With rev-vdW-DF2, we obtain for Ti3S2Se2Te2 (P3m1, no. 156) a mean atomic volume of 22.9 A^3/atom.
With DFT-PBEsol, we obtain for Cs2PbTe2 (Ibam) (remark: doubtful) an electron effective mass of 1.21 m₀.
Calculations on ScKS2O8 (C2/m, no. 12) with PBEsol+U yield a calculated E_g (direct) of 4.402 eV.
Calculations on LiNbO3-type MgTiO3 (R3c, no. 161) (+2.25% uniaxial strain along [1-100], other dimensions held) with DFT (LDA) (remark: doubtful) yield an electron effective mass of 2.03 m₀.
Calculations on UNBr (P4/nmm, no. 129) with rVV10+SOC (remark: doubtful) yield a density of electronic states g(E) within roughly 0.2 eV on either side of the Fermi level of 1.007 states/eV per atom.
Calculations on m-ZrO2 (+4.5% shear strain between [100] and [010]) with rigid-ion Morse (force field) yield a strain energy per atom of 12.79 meV atom⁻¹ and a shear stress τ of 7.683 GPa.
With DFT (r2SCAN), we obtain for Ni3Cu3Ga2 (Pmmm) (+1.5% biaxial strain in the (010) plane) a distance from Cu to its farthest first-shell neighbor of 2.575 Å and a strain along the (010) plane normal of -1.823 %.
With HSE06+D3(BJ), we obtain for Au2As2SeS (Pc) a calculated bandgap energy of 0.82 eV.
Calculations on Y2Ru3Cu (R-3m, no. 166) (+2.4% biaxial strain in the (0001) plane) with WC yield a density of electronic states g(E) within roughly 0.2 eV on either side of the Fermi level of 1.166 states/eV per atom.
Experiment gives unstrained TaC (Fm-3m) a volume of 11.04 Å³/atom (diffraction). Calculations on rock-salt TaC (-3.6% biaxial strain in the (111) plane) with MS-B86bl yield a mean atomic volume of 10.6 A^3/atom.
With GAM, we obtain for Sn6Ge7C3 (Pm, no. 6) (remark: doubtful: it includes the strain energy of another functional's geometry) a heat of formation of 0.49 eV/atom.
With hybrid DFT (HSE06), we obtain for CoPSe (P21/c, no. 14) (at 3 GPa) a calculated E_g (direct) of 1.561 eV.
Measurements on MnTe2 (cubic, Pa-3) find an ordered moment of 5 μB (for Mn, 4.2 K). With BEEF-vdW, we obtain for MnTe2 (C2/m, no. 12) a density of electronic states g(E) within roughly 0.4 eV on either side of the Fermi level of 0.634 states/eV per atom, a DOS spin polarization near E_F of 1.35 % and a largest on-site spin moment of 3.197 μB.
Calculations on FeCo3Ni4 (Immm) with DFT-PBEsol yield a calculated bandgap energy of 0.00 eV.
Calculations on GePBr (P63mc, no. 186) (at 1 GPa) with PBEsol+D3(BJ) yield a mean atomic volume of 20.8 A^3/atom.
With DFT-PBEsol, we obtain for Y4SiPTe2 (Imma, no. 74) a heat of formation of -1.34 eV/atom.